Calculated properties

Hf2 S8 Se1 Te1 (P-1, #2)
functional: optB88-vdW
average volume per atom: 22.9 A^3/atom

Cl2 I1 Li1 (P63/mmc, #194)
functional: r2SCANh+SOC
average volume per atom: 27.2 A^3/atom

Br4 In1 K2 Na1 (P2/m, #10)
functional: HSE06 hybrid DFT
average volume per atom: 34.9 A^3/atom

VCrIr3Mn3 (P-6m2)
functional: r2SCAN-L
average volume per atom: 12.6 A^3/atom

Ag2 Cd1 S2 Se2 Sn1 (C2, #5)
functional: DFT (PBEsol)
average volume per atom: 25.4 A^3/atom

ordered Mg0.75Zn0.25O (Pm-3m, #221)
functional: DFT-LDA
average volume per atom: 9.2 A^3/atom

Ni1 V5 (P2/m, #10), under biaxial strain of +0.5% in the (001) plane
functional: DFT (PBEsol)
remark: doubtful: it relaxed to a cell whose proportions differ from the given one's by over 8%
average volume per atom: 12.5 A^3/atom

Ga1 La2 Zn1 (Pmm2, #25)
functional: DFT (PBEsol)
average volume per atom: 24.4 A^3/atom

Al1 As1 (P42/mnm, #136)
functional: optPBE-vdW
average volume per atom: 24.9 A^3/atom
experiment: Al1 As1 (F-43m): volume = 22.67 Å³/atom (diffraction)

CaPdAgSi2 (I-4m2)
functional: PET-OMAD-S (machine-learned potential)
average volume per atom: 17.7 A^3/atom

MnAl (Cmcm)
functional: HSE06 hybrid DFT
average volume per atom: 15.6 A^3/atom

ordered VW0.5Mo0.5 (Fm-3m, #225), under 6 GPa pressure
functional: LAK
average volume per atom: 14.5 A^3/atom